Within r2SCAN meta-GGA, ordered ZnSe0.4Te0.6 (C2/m) is found to have an atomic volume of 21.9 Å^3/atom.

When Bi2MoO6 (Pca21) is measured, the volume is 13.64 Å³/atom (diffraction). Bi2MoO6 (Cmce) was studied in MACE-MPA-0 (machine-learned potential), where its atomic volume equals 14.1 Å^3/atom.